Lattice constant a: theory against experiment

Nb2InC MAX phase (P63/mmc)
- calculated, GGA-PBE: 3.19 Å
- calculated, r²SCAN: 3.182 Å
- calculated, GGA-PBEsol: 3.158 Å
- expt.: 3.172 Å (powder)
- expt.: 3.17 Å (MAX phase)
- expt.: 3.169 Å (293 K, powder XRD)

Li2CuSn (F-43m)
- calculated, r²SCAN: 6.251 Å
- calculated, GGA-PBEsol: 6.215 Å
- expt.: 6.279 Å (powder X-ray diffraction)
- expt.: 6.282 Å (diffraction)

K3CO3F (R-3c)
- calculated, GGA-PBE: 7.57 Å
- expt.: 7.418 Å (diffraction)

antiperovskite MgCo3C
- calculated, GGA-PBE: 3.771 Å
- calculated, GGA-PBEsol: 3.728 Å
- calculated, r²SCAN: 3.754 Å
- expt.: 3.802 Å (powder X-ray diffraction)